DFT results

ordered In₀.₆Al₀.₄P₀.₄As₀.₆ (space group No. 160), -1% biaxial strain in the (0001) plane; HSE06 hybrid DFT; mean atomic volume 24.7 Å³/atom
ordered Hg₀.₂₅Zn₀.₇₅Se₀.₇₅Te₀.₂₅ (space group No. 156); PET-OMat-S (machine-learned potential); mean atomic volume 26.7 Å³/atom
rhombohedral molybdenum diboride, at 2.5 GPa; r2SCAN meta-GGA; mean atomic volume 9.0 Å³/atom [measured: MoB2 (P6/mmm) at ambient pressure: volume 8.14 Å³/atom (diffraction)]
Ba2Cu2CoO2S2 (space group I4/mmm), at 9 GPa; PET-OMat-S (machine-learned potential) (remark: doubtful: it relaxed to a cell whose proportions differ from the given one's by over 8%); mean atomic volume 16.1 Å³/atom
TlBiS₂ (thallium bismuth disulfide) (space group No. 166), at 2 GPa; DFT-LDA; mean atomic volume 24.4 Å³/atom [measured: TlBiS2 (R-3m) at ambient pressure: volume 26.59 Å³/atom (295 K, diffraction)]
magnesium molybdenum oxide (MgMo₂O₄) (space group No. 227), at 6 GPa; DFT (PBEsol); mean atomic volume 10.6 Å³/atom
Sc3GaN4 (space group Pmmm), +2.4% biaxial strain in the (010) plane; r2SCAN meta-GGA; mean atomic volume 11.4 Å³/atom
MgTe (space group P42/mnm), at 2 GPa; DFT (PBEsol); mean atomic volume 32.8 Å³/atom [measured: MgTe (P63mc) at ambient pressure: volume 33.00 Å³/atom (diffraction)]
cesium lithium zinc telluride (CsLiZnTe₂) (space group No. 156); DFT (PBEsol); mean atomic volume 31.4 Å³/atom
lithium oxide (LiO₈) (space group No. 22); MS0; mean atomic volume 10.2 Å³/atom
ordered SiTe₁.₅S₀.₅ (space group No. 5); DFT-LDA; mean atomic volume 28.3 Å³/atom
K₂Te (dipotassium telluride) (space group No. 225), +1.5% uniaxial strain along [001]; WC; mean atomic volume 44.9 Å³/atom [measured: unstrained K2Te (Fm-3m): volume 45.15 Å³/atom (diffraction)]